First-principles data

As measured, unstrained ZnSe (zincblende, F-43m) has a highest zone-centre phonon of 207 cm⁻¹ (Raman scattering). HSE03 gives ZnSe [Fm-3m] (+2% biaxial strain in the (001) plane) (remark: without LO-TO splitting) a top zone-centre optical mode of 94 cm⁻¹.

r²SCAN gives SrRu2GeAs [I4mm, no. 107] ((001) plane strained biaxially by +2%) (remark: without LO-TO splitting) a top zone-centre optical mode of 264 cm⁻¹.

rev-vdW-DF2 predicts that GeH3Cl [Cmc21] (at 6 GPa) (remark: without LO-TO splitting) has a top zone-centre optical mode of 2196 cm⁻¹.

r²SCAN gives Cu2In [C2/c] (+2.4% biaxial strain in the (010) plane, other dimensions held) (remark: without LO-TO splitting) a top zone-centre optical mode of 185 cm⁻¹.

SevenNet-0 (machine-learned potential) gives LuInTa2O8 [Cm] (remark: without LO-TO splitting) a top zone-centre optical mode of 871 cm⁻¹.

MACE-MPA-0+D3(BJ) (machine-learned potential) predicts that Ca3Lu4O9 [R32] (remark: without LO-TO splitting) has a top zone-centre optical mode of 659 cm⁻¹.

r²SCAN gives Sr2ZrAlO6 [Fm-3m, no. 225] (remark: without LO-TO splitting) a top zone-centre optical mode of 799 cm⁻¹.

In the lab, C (diamond, Fd-3m) shows a highest zone-centre phonon of 1333 cm⁻¹ (single crystal, confocal micro-Raman). rev-vdW-DF2 predicts that rhombohedral graphite (C) [R-3m, no. 166] (remark: without LO-TO splitting) has a top zone-centre optical mode of 1555 cm⁻¹.